First-principles data

rhombohedral Ba3Cr2O8 in R-3m | r2SCAN | net magnetic moment: 0.15 μB per atom
hexagonal VReS2Te2 in P-6m2 | r²SCAN+D3(BJ) | net magnetic moment: 0.23 μB per atom
rhombohedral MgNi3O4 in R-3m | WC | net magnetic moment: 0.00 μB per atom
tetragonal MnCoNi6 in P4/mmm | r2SCAN | net magnetic moment: 1.27 μB per atom
hexagonal perovskite RbNiCl3, -2.25% (0001) biaxial strain | PBE | net magnetic moment: 0.40 μB per atom
tetragonal TaMoN2 in P4/mmm, constrained to the TaNbN2 lattice | TPSS | net magnetic moment: 0.00 μB per atom
tetragonal FeCo3Ni3Ge in P4mm | PBE | net magnetic moment: 0.97 μB per atom
VBr3, atomically thin sheet, biaxially strained in plane by +1% | PBEsol | net magnetic moment: 0.50 μB per atom
orthorhombic ZrTiV2O8 in C222, uniaxial strain ∥ [100]: -1% | PBEsol | net magnetic moment: 0.16 μB per atom
cubic Co in Fm-3m, ferromagnetic | LDA | net magnetic moment: 1.57 μB per atom [measured: Co (fcc, Fm-3m): saturation moment per atom = 1.7 μB (approximate value)]
RuMnCoSi in F-43m | r2SCAN | net magnetic moment: 1.01 μB per atom [measured: RuMnCoSi (alloy, Fm-3m): saturation moment per atom = 0.98 μB (3 K, vibrating sample magnetometry)]
tetragonal MnPt2Ni9 in P4/mmm | WC | net magnetic moment: 0.79 μB per atom